Benchmark for C11H8IN3O (P-1)

Volume: expt.: 11.51 Å³/atom (298 K, diffraction); 11.25 Å³/atom (173 K, diffraction) | calculated: r2SCAN+rVV10 10.72 Å³/atom